Simulation summary

GGA-PBEsol predicts that Y6C2N (space group No. 12) (-1.5% (010) biaxial strain) has an atomic volume of 21.0 Å^3/atom.
PET-OMAD-S (machine-learned potential) predicts that Ag4InGa (space group Cmcm) has an atomic volume of 17.5 Å^3/atom.
PET-OMat-S (machine-learned potential) predicts that SrAg2Ga3 (space group No. 191) has an atomic volume of 21.0 Å^3/atom.
r²SCAN gives Sr2Mg2SiGe (space group No. 11) an atomic volume of 26.0 Å^3/atom.
B3LYP gives YTlSeTe (space group No. 187) an atomic volume of 33.9 Å^3/atom.
GGA-PBEsol gives Sr2Cr2O5 (space group No. 47) (ISPIN = 1) an atomic volume of 11.8 Å^3/atom.
r²SCAN predicts that CaIrO3 (space group No. 182) (+1.5% (0001) biaxial strain) has an atomic volume of 13.8 Å^3/atom. Experiment gives unstrained CaIrO3 (Cmcm) a volume of 11.34 Å³/atom (298 K, diffraction).
r²SCAN+rVV10 predicts that Sn2SeTe (space group No. 8) ([100] axis strained uniaxially by -0.5%) has an atomic volume of 29.9 Å^3/atom.
PET-MAD-S 1.6 (machine-learned potential) predicts that K6Na6BiAs3 (space group No. 8) has an atomic volume of 32.2 Å^3/atom.
GAM gives TaW7 (space group Immm) an atomic volume of 16.2 Å^3/atom.
HSE gives L12-ordered CoNi3 an atomic volume of 11.1 Å^3/atom.
MACE-MPA-0 (machine-learned potential) predicts that Co2NiAg3 (space group No. 156) (+2% (0001) biaxial strain) has an atomic volume of 15.1 Å^3/atom.
HSE predicts that CdHg4SeTe4 (space group No. 44) has an atomic volume of 34.0 Å^3/atom.
r²SCAN+rVV10 gives Fe2S3N (space group No. 9) an atomic volume of 11.7 Å^3/atom.
r²SCAN predicts that ZrIr2Si (space group No. 63) has an atomic volume of 15.6 Å^3/atom.
r²SCAN predicts that Sr4MgZn3 (space group No. 65) has an atomic volume of 30.8 Å^3/atom.
GGA-PBEsol gives Rh5Cu2 (space group Immm) (-2.4% uniaxial strain along [001]) an atomic volume of 12.9 Å^3/atom.
GGA-PBEsol predicts that In4Al3N4Sb3 (space group No. 160) has an atomic volume of 19.6 Å^3/atom.
HSE gives Ca2IrNi3P4 (space group P-4m2) an atomic volume of 14.6 Å^3/atom.
r²SCAN gives MnFe3Co2Pd4 (space group No. 25) an atomic volume of 13.5 Å^3/atom.
GGA-PBEsol gives Sc4RhCo2Hg (space group No. 166) an atomic volume of 16.6 Å^3/atom.
PET-OMat-S (machine-learned potential) predicts that PdIr2Si2 (space group No. 164) has an atomic volume of 14.7 Å^3/atom.
HSE gives ThSi2-type YSi2 (space group I41/amd) an atomic volume of 19.1 Å^3/atom. Measurements on YSi2 (P6/mmm) find a volume of 17.71 Å³/atom (diffraction).
LDA gives UCr2 (space group Imma) an atomic volume of 14.0 Å^3/atom.